First-principles data

At the HISS level, Si substituting for Ge in Pd6Ge2As (space group P31m) (1 in 12) shows a D(E) averaged from about 0.4 eV below to about 0.4 eV above EF of 0.185 states/eV per atom.
At the HSE06 hybrid DFT level, a (311)-oriented L12 InPt3 surface (space group Pm-3m, #221) (3.6 Å film) shows a D(E) averaged from about 0.2 eV below to about 0.2 eV above EF of 0.315 states/eV per atom.
According to v2-sregTM, Al3Rh4Mg (space group P4/mmm, #123) has a D(E) averaged from about 0.4 eV below to about 0.4 eV above EF of 0.182 states/eV per atom.
According to DFT-LDA, cubic antiperovskite Ca3GeO (space group Pm-3m, #221) has a mean atomic volume of 20 Å^3/atom. As measured, it has a volume of 21.14 Å³/atom (diffraction).
At the DFT (PBEsol) level, a (001) thin film of NaSbS2 (about 11 Å thick) shows an electron affinity (EA) of 4.2 eV.
According to optPBE-vdW, a phosphorus-for-nitrogen substitution (P_N) in Co2CaSi2N (space group I4/mmm, #139) (1 in 5) (remark: doubtful: it includes the strain energy of another functional's geometry) has a ΔE_sub of 2.4 eV.
According to DFT (PBEsol), a (110)-oriented Ni2Ta2GeSi surface (space group Pmc21, #26) (9.8 Å film) has a computed band gap of 0.0 eV.
At the DFT (PBEsol) level, Ga3AlPt12 (space group P-42m, #111) shows a mean atomic volume of 15 Å^3/atom.
According to DFT (PBEsol), a platinum-for-iridium substitution (Pt_Ir) in IrCaO3 (space group P6322, #182) (1 in 6) has a ΔE_sub of 0.7 eV.
At the r2SCAN meta-GGA level, a neutral missing silver atom (v_Ag) (next to 9 Ag and 3 Cu) in Cu2Ag3 (space group R-3m, #166) (35-atom cell) shows a D(E) averaged from about 0.4 eV below to about 0.4 eV above EF of 0.272 states/eV per atom.
At the OFR2 level, PdZr6Te2 (space group P31m, #157) shows a D(E) averaged from about 0.4 eV below to about 0.4 eV above EF of 0.705 states/eV per atom.
At the HSE06 hybrid DFT level, the (110) surface of SrY3In2 (space group Pmc21) (14.0 Å film) shows a computed band gap of 0.0 eV.